Computed values

1. orthorhombic FeCo3Ge (space group Cmcm): vdW-DF2 net magnetic moment 1.29 μB per atom
2. tetragonal TaW4Mo4 (space group I4/mmm): EAM (force field) lowest optical phonon at the zone centre (negative if imaginary) 103.8 cm⁻¹
3. orthorhombic Y4AsSb2Se (space group Imma), Imma-ordered, unlike-pair fraction 46%: DFT-r2SCAN density of states within about 0.4 eV of the Fermi level 0.254 states/eV per atom, energy relative to the P2/m order -0.130 meV/atom
4. triclinic C16H12N8Se2 (space group P-1): SOGGA (remark: doubtful) hole mass (harmonic mean over directions) 3.868 m_e
5. monoclinic TiWAl6 (space group C2/m), +1% [100] uniaxial strain: EAM (force field) (remark: doubtful: it relaxed to a cell whose proportions differ from the given one's by over 8%) energy relative to the unstrained cell 0.288 meV/atom, uniaxial stress, positive in tension 0.513 GPa
6. tetragonal Sc3Cu2Cd (space group P4/mmm): DFT-PBEsol (remark: without LO-TO splitting) highest zone-center phonon frequency 235 cm⁻¹
7. trigonal InB5P3Sb3 (space group P3m1): DFT-r2SCAN formation energy 0.07 eV per atom
8. LaRuPbSi (space group P21/m): DFT-r2SCAN density 8.788 g/cm³, mean distance to the nearest neighbour 2.641 Å, lattice constant a 4.557 Å, lattice constant b 4.415 Å, lattice constant c 9.104 Å, β of the conventional cell 101.3 °
9. CaZnC2O6 (space group R-3): DFT-HSE06 computed smallest direct gap 7.099 eV, hole mass (harmonic mean over directions) 2.279 m_e
10. Ti2W5 (space group C2/m), -0.8% uniaxial strain along [010]: DFT-PBEsol volume 15.6 Å³ per atom
11. Fe2TlTe3 (space group Cmcm), spins 90° spiral: DFT-PBEsol mean distance to the nearest neighbour 2.628 Å
12. monoclinic InPd4BiSb2 (space group Cm), chemically ordered, Cm: DFT-HSE06 computed band gap 0.00 eV
13. hexagonal PdCo3 (space group P-6m2): DFT-PBEsol volume 11.6 Å³ per atom
14. SiBr4 (space group C2/c), at 8 GPa: PBEsol+D3 volume 22.7 Å³ per atom [measured: SiBr4 (P21/c) at ambient pressure: volume = 33.91 Å³/atom (147 K, diffraction)]
15. Al2W3O12 (space group Pbcn): GW (G₀W₀@r2SCAN) computed band gap 7.53 eV
16. cubic Au2Ga (space group Fm-3m): BLYP formation energy -0.04 eV per atom